{"compound": "Cu4SSe7Sn2Zn2", "space_group": "P1, No. 1", "system": "at 3 GPa", "method": "r2SCAN", "longest distance from Zn to its first shell of neighbours [Å]": 2.452, "change in volume [%]": -4.091}
{"compound": "Ge2Ti3Zr", "space_group": "I4mm, No. 107", "method": "PBEsol", "elastic constant C33 [GPa]": 282.9, "elastic constant C44 [GPa]": 78.53, "Drude plasma energy (mean over directions) [eV]": 3.809, "Drude plasma energy (in the basal plane) [eV]": 3.971, "Drude plasma energy (along c) [eV]": 3.461, "resistivity times mean free path, ρλ (mean over directions) [10⁻¹⁶ Ω m²]": 11.03}
{"compound": "Pd2Ta3", "space_group": "I4/mmm, No. 139", "system": "+1% biaxial strain in the (001) plane", "method": "SevenNet-0 (machine-learned potential)", "remark": "without LO-TO splitting", "top optical phonon [cm⁻¹]": 177}
{"compound": "AuInSb2", "space_group": "P4/mmm, No. 123", "method": "PBEsol", "volume [Å³ per atom]": 24.3}
{"compound": "RbSr2Ca3", "space_group": "P4/mmm", "method": "PBEsol", "bulk modulus [GPa]": 11}
{"compound": "BaLaNO", "space_group": "R3m, No. 160", "method": "PBEsol", "remark": "without LO-TO splitting", "top optical phonon [cm⁻¹]": 444}
{"compound": "InLiS2", "space_group": "P-3m1, No. 164", "experimental value": "InLiS2 (orthorhombic wurtzite-type (beta-NaFeO2 type), Pna21): band gap 3.72 eV (single crystal, 80 K, optical absorption edge)", "method": "SCAN0", "calculated smallest direct gap [eV]": 4.421}
{"compound": "Cd2Hg2SeTe3", "space_group": "R3m, No. 160", "method": "r2SCAN", "calculated band gap [eV]": 0.00}